{"compound": "BaNi2BeGe", "space_group": "Cmcm", "system": "no spin", "method": "r2SCAN+rVV10", "ΔE_f [eV per atom]": -0.2}
{"compound": "MnAgBr4", "space_group": "P2_1/c", "method": "r2SCAN+U+rVV10", "calculated band gap E_g [eV]": 0.2}
{"compound": "LuLiS2", "space_group": "I4_1/amd", "method": "r2SCAN+rVV10", "total magnetic moment per atom [Bohr magnetons per atom]": 0.0}
{"compound": "RhMg2Lu", "space_group": "Cmcm", "method": "r2SCAN meta-GGA", "total magnetic moment per atom [Bohr magnetons per atom]": 0.0}
{"compound": "orthorhombic Cu2GeSe3", "space_group": "Imm2", "method": "r2SCAN+rVV10", "calculated band gap E_g [eV]": 0.0, "measured": "band gap 0.8 eV"}
{"compound": "IrNi2Si", "space_group": "I4/mcm", "method": "r2SCAN meta-GGA", "G [GPa]": 79, "Young's modulus [GPa]": 214}
{"compound": "HgAsO3", "space_group": "P-31m", "method": "GGA-PBE", "density ρ [g/cm^3]": 6.54, "ΔE vs. competing phases [meV atom⁻¹]": -25, "cohesive energy per atom [eV per atom]": 3.43}
{"compound": "Ni5V2O10F2", "space_group": "P-1", "method": "r2SCAN+rVV10", "total magnetic moment per atom [Bohr magnetons per atom]": 0.0}
{"compound": "Al2BiGdO6", "space_group": "R3", "method": "r2SCAN meta-GGA", "remark": "the magnetic order is undecided", "maximum magnetic moment on an individual atom [μ_B]": 6.88, "saturation magnetic polarisation J_s [T]": 0.77, "min(E_non-FM) − E_FM [meV per magnetic atom]": 0.0}
{"compound": "Ba4Bi2O", "space_group": "I4mm", "method": "HSE06 hybrid DFT", "calculated band gap E_g [eV]": 1.1}
{"compound": "TaCsB2O6", "space_group": "Amm2", "system": "gap: HSE06, wavelength: 589, thickness: 500", "method": "r2SCAN with independent particles and HSE06's gap, at 589 nm", "sub-direct-gap refractive index n(589 nm)": 1.80, "birefringence Δn at 589 nm for a photon energy below the direct gap": 0.047}
{"compound": "CoFeF6", "space_group": "P21/c", "method": "r2SCAN+U", "density ρ [g/cm^3]": 3.74, "ΔE vs. competing phases [meV atom⁻¹]": 4}
{"compound": "Na2Lu2FeO5", "space_group": "P1", "method": "r2SCAN+U", "ΔE_f [eV per atom]": -2.8}
{"compound": "LiLu5S8", "space_group": "C2/m", "method": "r2SCAN meta-GGA", "weight loss as sulfur in the first decomposition step [%]": 5.6}
{"compound": "rock-salt YC", "method": "r2SCAN meta-GGA", "V/N [Å^3/atom]": 16}
{"compound": "CoCs3S3", "space_group": "Cmcm", "method": "GGA-PBEsol", "total magnetic moment per atom [Bohr magnetons per atom]": 0.0}
{"compound": "Mn2LiNaO5", "space_group": "P-1", "method": "r2SCAN+U", "density ρ [g/cm^3]": 3.89}
{"compound": "P8O17", "space_group": "P1", "method": "r2SCAN+D4", "calculated band gap E_g [eV]": 5.0}
{"compound": "MnCo3B4", "space_group": "Pmm2", "method": "r2SCAN meta-GGA", "G [GPa]": 162, "Young's modulus [GPa]": 402}
{"compound": "PtNi3Th4", "space_group": "Pmc2_1", "method": "r2SCAN meta-GGA", "ΔE_f [eV per atom]": -0.6}
{"compound": "Bi2CoFeO6", "space_group": "P4mm", "method": "GGA-PBEsol", "total magnetic moment per atom [Bohr magnetons per atom]": 0.1}
{"compound": "Cr2TaO6", "space_group": "Pna21", "method": "r2SCAN+U+rVV10 fit to orders", "spin-wave bandwidth (total-energy mapping method) [meV]": 264, "Curie-Weiss temperature from energy mapping [K]": 660, "D_sw (energy-mapping method) [meV Å²]": 132}
{"compound": "Bi4FeNa4As", "space_group": "I4/mmm", "method": "r2SCAN meta-GGA", "maximum magnetic moment on an individual atom [μ_B]": 2.42, "saturation magnetic polarisation J_s [T]": 0.00, "abs((N_↑ − N_↓)/(N_↑ + N_↓)) at E_F [%]": 0.0, "min(E_non-FM) − E_FM [meV per magnetic atom]": -64}
{"compound": "NiHgK2F6", "space_group": "Fm-3m", "method": "r2SCAN meta-GGA", "maximum magnetic moment on an individual atom [μ_B]": 1.67, "saturation magnetic polarisation J_s [T]": 0.00, "min(E_non-FM) − E_FM [meV per magnetic atom]": -20}
{"compound": "Au3KS2", "space_group": "R-3m", "method": "HSEsol", "calculated band gap E_g [eV]": 2.2}
{"compound": "MnGeO4", "space_group": "I4_1md", "method": "HSE06 hybrid DFT", "calculated band gap E_g [eV]": 2.5}
{"compound": "PdK2H4", "space_group": "I4/mmm", "method": "r2SCANh", "calculated band gap E_g [eV]": 3.8}
{"compound": "TaNaF6", "space_group": "Fm-3m", "method": "PBE0", "calculated minimum direct band gap [eV]": 9.54, "density ρ [g/cm^3]": 3.53, "ΔE vs. competing phases [meV atom⁻¹]": -97}
{"compound": "MoO2", "space_group": "C2/m", "method": "r2SCAN+U", "V/N [Å^3/atom]": 12, "measured": "MoO2 (P21/c): volume 10.96 Å³/atom (diffraction)"}
{"compound": "ScLiCs2Br6", "space_group": "Fm-3m", "method": "r2SCAN meta-GGA", "total magnetic moment per atom [Bohr magnetons per atom]": 0.0}
{"compound": "Au3Rb2CsTe3", "space_group": "R-3c", "method": "r2SCAN+rVV10", "density ρ [g/cm^3]": 6.42, "ΔE vs. competing phases [meV atom⁻¹]": 32, "cohesive energy per atom [eV per atom]": 3.10}
{"compound": "CsTaF6", "space_group": "P63/mmc", "method": "HSE06 hybrid DFT", "ΔE_f [eV per atom]": -3.4}